DFT results

compound & space group & system & theory & remark & result & experiment \\
\hline
(0001)-oriented C40 niobium disilicide surface & P6_422 & d_slab = 8.8 Å & GGA-PBEsol & - & WF 4.05 eV & NbSi2 (P6222): work function = 4.34 eV \\
(11-20)-oriented ordered In0.5Ga0.5N surface & R3m & d_slab = 6.7 Å & GGA-PBEsol & - & specific surface energy 1.44 J/m^2 & - \\
Sn2Cu3Co3 & Pmm2 & - & rSCAN & - & DOS within ~0.4 eV of E_F 0.612 states/eV per atom; spin polarisation in the vicinity of the Fermi level -46.44 %; maximum spin magnetic moment on a single atom 1.489 Bohr magnetons & - \\
(10-10)-oriented cobalt monoaluminide surface & R-3m & d_slab = 6.2 Å & GGA-PBEsol & - & DOS within ~0.2 eV of E_F 0.987 states/eV per atom; spin polarisation in the vicinity of the Fermi level -31.26 %; maximum spin magnetic moment on a single atom 1.026 Bohr magnetons & - \\
LiAg2Cd & Fm-3m & (110) surface, 11.7 Å film & r2SCAN+D3(BJ) & - & WF 4.01 eV & - \\
(010)-oriented ordered In0.75Ga0.25N surface & Cm & d_slab = 3.5 Å & PET-OMat-S (machine-learned potential) & - & specific surface energy 1.01 J/m^2 & - \\
TaNbO5 & C2/m & - & r²SCAN & - & average distance between Ta and its 6 nearest neighbours 1.989 Å & - \\
Bi2Sb2S3Te2Se & Cm & - & PBE+D3(BJ) & - & m_e* 0.16 m_e & - \\
(11-20)-oriented Ti2WZrC4 surface & R-3m & d_slab = 4.7 Å & GGA-PBEsol & - & mean distance to the closest neighbouring atom 2.106 Å; distance between the top and bottom atomic planes of the slab 3.149 Å; minimum atomic pair distance r_min 2.038 Å & - \\
rutile stannic oxide & - & neutral lithium interstitial defect, supercell of 24 atoms, under tin-rich conditions & GGA-PBE & doubtful: it includes the strain energy of another functional's geometry & E_f -0.72 eV & - \\
Al4As3PO16 & I-4 & - & PBE+D3 & - & enthalpy of formation -2.01 eV/atom & - \\
Cs3Bi2AsF18 & P-3 & - & DFT-LDA & - & m_e* 1.24 m_e & - \\
(110)-oriented Mo2TaSbN2 surface & P4mm & d_slab = 8.7 Å & GGA-PBE & doubtful: it includes the strain energy of another functional's geometry & specific surface energy 0.75 J/m^2 & - \\
Na8Ti3SnO12 & C2 & - & WC & doubtful: it includes the strain energy of another functional's geometry & enthalpy of mixing ΔH_mix from the C2/c end members Na2TiO3 and Na2SnO3 16.99 meV/atom & - \\
Nb4Hf2B2C3 & C2 & - & PET-OMat-S (machine-learned potential) & - & polycrystalline shear modulus in the Voigt-Reuss-Hill approximation 142.4 GPa; E_Hill 346.0 GPa; highest Γ-point phonon frequency of the simulation cell 669.8 cm^-1; enthalpy of mixing ΔH_mix from the C2 end members Hf2Nb4C5 and Hf2Nb4B5 -24.62 meV/atom & - \\
SiGe & P-3m1 & As substituting for Ge (next to 4 Si), 1 in 16 & GGA-PBEsol & - & theoretical energy gap between occupied and unoccupied states 0.000 eV & - \\
ordered Ta0.25Nb0.75 & Fm-3m & - & DFT-LDA & - & DOS within ~0.2 eV of E_F 1.468 states/eV per atom; mean magnitude of the group velocity on the Fermi surface 5.328 10⁵ m/s & - \\
Al12Mo & Im-3 & neutral molybdenum on the aluminum site, 26-atom simulation cell & DFT-LDA & - & DOS within ~0.4 eV of E_F 0.393 states/eV per atom & - \\
lithium metaaluminate & P4/mmm & - & GGA-PBEsol & - & average volume per atom 7.5 Å^3/atom & LiAlO2 (P41212): volume = 10.43 Å³/atom (345 K, diffraction) \\
Mo6C5 & C2/m & phosphorus-for-carbon substitution (site 2 of 3), 1 out of 15 & r2SCAN+SOC & - & DOS within ~0.4 eV of E_F 0.564 states/eV per atom & - \\
Ca6Ge2SO & C2/m & - & MACE-MPA-0 (machine-learned potential) & - & incompressibility 46 GPa & - \\
(010)-oriented ordered GeSe0.5Te0.5 surface & Cm & d_slab = 4.0 Å & CHGNet 0.3.0 (machine-learned potential) & - & specific surface energy 0.14 J/m^2 & - \\
Zn7MgS6Se2 & P3m1 & antimony-for-sulfur substitution (site 6 of 6), 5.56% Sb doping & HSE & - & theoretical maximum gap around the Fermi energy 2.154 eV; theoretical energy gap between occupied and unoccupied states 0.000 eV & - \\
ZrO2 & P42/nmc & (100) surface, 8.9 Å film & HSEsol & - & conduction band minimum below the vacuum level 1.60 eV & ZrO2 (phase not stated): electron affinity = 2.07 eV \\